Calculated properties

CoNi (P-6m2); DFT-LDA (remark: doubtful: it includes the strain energy of another functional's geometry); formation enthalpy: 0.01 eV atom⁻¹
orthorhombic Sr2Ni2S5O (Amm2); r2SCAN meta-GGA; DOS within ~0.4 eV of EF: 0.400 states/eV per atom
C40 tantalum disilicide (11-20) (P6_422), slab thickness = 3.2 Å; DFT (PBEsol); workfunction: 4.53 eV; vs experiment: TaSi2 (P6422): work function 4.75 eV
tetragonal Fe2GaSi (P4/mmm), Co_Fe center, 1 in every 16 substituted; r2SCAN meta-GGA (remark: doubtful); substitution energy: -0.80 eV
hexagonal Fe6BGe2 (P-62m), Sb_Ge center, 1 in every 6 substituted; r2SCAN meta-GGA; substitution energy: 1.35 eV
tetragonal VSiSb (P4/nmm), neutral Si_Sb center, pure-element reservoirs, 24-atom supercell; MS0 (remark: doubtful: it includes the strain energy of another functional's geometry); E_form: 0.61 eV
tetragonal MgAg2TiS4 (100) (I-4), slab thickness = 14.1 Å; DFT (PBEsol); surface energy: 0.47 J m⁻²
triclinic ordered In0.75Ga0.25P0.25Sb0.75 (P1), neutral Ga_Sb center (next to 4 In), cell size N_atoms = 32; r2SCAN meta-GGA; average outward relaxation of the first-neighbor shell around the defect: -0.173 Å; largest host-atom relaxation distance: 0.202 Å
trigonal Hf2TiSSe5 (P3m1), As_S center, 1 in every 4 substituted; r²SCAN-L; calculated E_LUMO − E_HOMO: 0.000 eV
rhombohedral Sc4PtZn2Ga (R-3m), neutral Zn_Sc center (8-fold site), pure-element reservoirs, 32-atom supercell; DFT (PBEsol); E_form: 1.11 eV
tetragonal BaZn2AsSb (P4/nmm); r2SCAN meta-GGA; DOS within ~0.2 eV of EF: 0.231 states/eV per atom
monoclinic CaZn3Ge2 (C2/m); r2SCAN meta-GGA; minimum nearest-neighbour distance: 2.484 Å
WAlGe (I4mm); r²SCAN+SOC; DOS within ~0.4 eV of EF: 0.410 states/eV per atom; E_mix (ref. WGe2 and WAl2, both I4/mmm): -98.31 meV atom⁻¹
orthorhombic RuWO5 (110) (Pmma), slab thickness = 4.0 Å; HSE03+SOC; DOS within ~0.2 eV of EF: 0.190 states/eV per atom
tetragonal SrScHfPt2 (I-4m2); mBEEF (remark: doubtful: it includes the strain energy of another functional's geometry); formation enthalpy: -0.99 eV atom⁻¹
monoclinic CdMg4ZnO6 (Cm); DFT (PBEsol); formation enthalpy: -2.21 eV atom⁻¹
Nb2AlC MAX phase (P6_3/mmc), Fe_Nb center, 1 in every 16 substituted; r2SCAN meta-GGA; unit-cell edge length a: 3.095 Å; cell parameter along the c axis: 13.90 Å; average nearest-neighbor distance at the 3-coordinate dopant site: 2.110 Å; change in average atomic volume: -0.984 %
hexagonal V2MoB6 (P6/mmm); DFT (PBEsol); DOS within ~0.4 eV of EF: 0.421 states/eV per atom
orthorhombic KPdH (100) (Cmcm), slab thickness = 13.6 Å; HISS+SOC; ionization energy: 3.99 eV
monoclinic Ge6Si5C (Pm), As_Si center (site 2 of 5), 1 in every 10 substituted; DFT-LDA (remark: doubtful: it includes the strain energy of another functional's geometry); substitution energy: 0.21 eV
Mg2ZnS2Se (Cmc21), Bi substituting for Zn, 1 in 8; DFT-LDA (remark: doubtful: it includes the strain energy of another functional's geometry); substitution energy: 2.91 eV
alamosite (lead metasilicate), neutral V_Pb center (site 3 of 3), cell size N_atoms = 60; HSE06 hybrid DFT; calculated widest DOS gap near the Fermi level EF: 3.804 eV; calculated E_LUMO − E_HOMO: 0.049 eV
hexagonal Nb4AlC2As (11-20) (P-6m2), slab thickness = 8.0 Å; r2SCAN meta-GGA; surface energy: 2.45 J m⁻²
tetragonal Fe5SiGe2 (I4/mmm); MACE-MPA-0 (machine-learned potential); V/N: 11.5 A^3/atom
ZnIn2 (Fm-3m), neutral Zn-on-In antisite, 24-atom cell; r2SCAN meta-GGA (remark: doubtful); DOS within ~0.4 eV of EF: 0.329 states/eV per atom
rhombohedral CdSn3Se4 (10-10) (R-3m), slab thickness = 3.6 Å; r2SCAN meta-GGA; ionization energy: 4.88 eV
monoclinic InGa5Te3Se3 (Cm); r²SCAN+D3(BJ); calculated lowest direct band-gap energy E_dir: 1.368 eV
orthorhombic ordered Sr0.5Ca0.5Ag2GeS4 (P222); r2SCAN meta-GGA; directionally averaged hole effective mass (harmonic mean): 0.419 m_e; median photon energy hν for optical transitions: 5.763 eV; E_mix (ref. SrAg2GeS4 and CaAg2GeS4, both I222): 2.590 meV atom⁻¹
monoclinic CoNi5 (P2/m); OFR2; DOS within ~0.2 eV of EF: 1.239 states/eV per atom; spin polarization P close to the Fermi level: -75.07 %; maximum local spin moment: 1.743 Bohr magnetons
Mo2SeTe3 (C2/m); DFT-LDA (remark: doubtful); CBM effective mass: 0.57 m_e
r-TiAl2, W_Al center (next to 8 Al and 4 Ti), 1 in every 16 substituted; BEEF-vdW; DOS within ~0.4 eV of EF: 0.508 states/eV per atom
monoclinic GaAl3AsP2Bi (Cm); DFT (PBEsol); K0: 68 GPa